We ran DFT-PBEsol on W4C3 [R3m, no. 160] and found that its volume is 11.1 A^3/atom.
We ran DFT-PBEsol on LaScP2 [P4/mmm] and found that its bulk modulus B_0 is 82 GPa.
We ran LDA (VWN) on δ-TaNO ((001) biaxial strain, ε = -1.5%) and found that its computed band gap is 1.57 eV. Measurements on unstrained TaNO (P21/c) find a band gap of 2.5 eV (approximate value).
When BeZn4Se3Te2 [Imm2, no. 44] (uniaxial [010] strain of -0.5%) is calculated with PET-OMat-S (machine-learned potential), the E_strained − E_unstrained is 0.136 meV per atom and the stress along the uniaxial loading direction (positive for tension) is -0.367 GPa.
We ran DFT-r2SCAN on Na2TlPSe4 [I-42m, no. 121] (at 6 GPa) and found that its relative change in volume ΔV/V_0 is -16.77 %.
When HfAg2 [P4/nmm, no. 129] is calculated with BLYP, the lowest ω_opt(Γ) (< 0 if imaginary) is 55.66 cm^-1.
When WTiSe3Te [P3m1] (-4.5% biaxial strain in the (0001) plane, other dimensions held) is calculated with rVV10, the ⟨d_NN⟩ is 2.615 Å, the minimum distance from Te to its nearest neighbors is 2.794 Å and the maximum first-shell bond length around tellurium is 2.806 Å.
When MgZn3S3Se [R3m, no. 160] (at the lattice parameters of CdZn3S3Se) is calculated with DD-RSH-CAM, the computed band gap is 3.75 eV.
We ran r2SCAN+D4 on TeSe2 [C2/m] (+2% uniaxial strain along [001]) and found that its E_strained − E_unstrained is 1.342 meV per atom and its stress along the uniaxial loading direction (positive for tension) is 0.760 GPa.
When Cd3Sn3Se2Te4 [C2/m, no. 12] is calculated with DFT (LDA), the volume is 26.9 A^3/atom.
We ran PBEsol+SOC on Fe2Pt3Ni [C2/m, no. 12] and found that its magnetization M is 1.32 μB per atom.
We ran DFT-r2SCAN on CaRuN [P42/mmc] and found that its E_f is -0.53 eV per atom.
We ran DFT-r2SCAN on MgCd2SeTe2 [Cm, no. 8] (at 2 GPa) and found that its maximum first-shell bond length around magnesium is 2.755 Å and its relative change in volume ΔV/V_0 is -4.145 %.
When Pb5SSe2Te2 [R3m, no. 160] is calculated with PET-OMat-S (machine-learned potential), the E_f is -0.49 eV per atom.
When SrRhGa [P4/nmm, no. 129] ((001) biaxial strain, ε = -0.75%) is calculated with DFT-HSE06 (remark: without LO-TO splitting), the highest phonon wavenumber at q = 0 (without LO–TO splitting) is 238 cm^-1.
When ZrSnSe3Te [P3m1, no. 156] is calculated with r2SCAN+rVV10, the ρ is 5.772 g/cc, the ⟨d_NN⟩ is 2.747 Å, the unit cell dimension a is 3.868 Å, the lattice parameter c is 12.75 Å and the average of the 6 shortest interatomic distances from the Sn site is 2.811 Å.
We ran SevenNet-l3i5 (machine-learned potential) on Ti2CoAl3 [R-3m, no. 166] (at 2 GPa) and found that its volume is 14.5 A^3/atom.
When PdSe (palladium(II) selenide) [P4_2/mmc, no. 131] (at 3 GPa) is calculated with DFT (LDA), the volume is 20.2 A^3/atom. Experimentally, PdSe (P42/mbc) at ambient pressure has a volume of 19.50 Å³/atom (153 K, diffraction).
When NaYSeTe [I2_12_12_1, no. 24] ((001) biaxial strain, ε = -1.6%) is calculated with HSEsol, the computed E_g (direct) is 3.288 eV.
We ran DFT-r2SCAN on ScAlN2 [I4_1/amd, no. 141] (remark: without LO-TO splitting) and found that its highest phonon wavenumber at q = 0 (without LO–TO splitting) is 654 cm^-1.
When InGe [Fd-3m, no. 227] is calculated with TPSS (remark: doubtful), the average band velocity magnitude at E_F is 10.48 10⁵ m/s.
We ran DFT-PBEsol on Cd3ZnO4 [Pm, no. 6] (remark: without LO-TO splitting) and found that its highest phonon wavenumber at q = 0 (without LO–TO splitting) is 497 cm^-1.
When LaYCu2O4 [P-3m1, no. 164] is calculated with r2SCAN+D3(BJ), the volume is 16.6 A^3/atom.
We ran DFT-PBEsol on Ti3C2Ta [P6_3/mmc, no. 194] and found that its N(E) within ~0.4 eV of E_F is 0.593 states/eV per atom.
When Ba3Sc4O9 [R-3, no. 148] ((11-20) biaxial strain, ε = +1.5%) is calculated with DFT-HSE06, the computed band gap is 4.98 eV.
We ran PET-OMAD-S (machine-learned potential) on Ge3Sn2SeTe4 [I4mm] and found that its volume is 27.3 A^3/atom.
We ran EAM (force field) on AgCu [Pmma, no. 51] (remark: without LO-TO splitting) and found that its highest phonon wavenumber at q = 0 (without LO–TO splitting) is 204 cm^-1.
When CaYPd4Ga2 [P-6m2, no. 187] is calculated with DFT-PBEsol, the bulk modulus B_0 is 89 GPa.
We ran MS2 on Sr2ZnSi [Amm2] and found that its E_f is -0.27 eV per atom.
When 3R-tungsten disulfide [R3m, no. 160] is calculated with PET-OMAD-S+D3(BJ) (machine-learned potential), the lowest ω_opt(Γ) (< 0 if imaginary) is 289.8 cm^-1, the mean phonon thermal conductivity κ_ph at a temperature of 300 K is 124.2 W m-1 K-1, the 300 K lattice thermal conductivity (LTC) transverse to the c axis is 183.2 W m-1 K-1, the phonon thermal conductivity along the c-axis at room temperature is 6.329 W m-1 K-1 and the directionally averaged lattice thermal conductivity at room temperature without isotope scattering is 165.0 W m-1 K-1. Experiment gives WS2 (P63/mmc) a thermal conductivity of 53 W/(m K) (bilayer), a thermal conductivity of 124 W/(m K) (in the basal plane, 295 K) and a thermal conductivity of 2.9 W/(m K) (along c, 295 K, frequency-domain thermoreflectance).
We ran DFT-HSE06 on Ti2ZnGa [P4/mmm, no. 123] (remark: without LO-TO splitting) and found that its highest phonon wavenumber at q = 0 (without LO–TO splitting) is 324 cm^-1.
When RbPS3 [Immm] is calculated with DFT-PBEsol, the elastic Debye temperature θ_D is 156.0 K.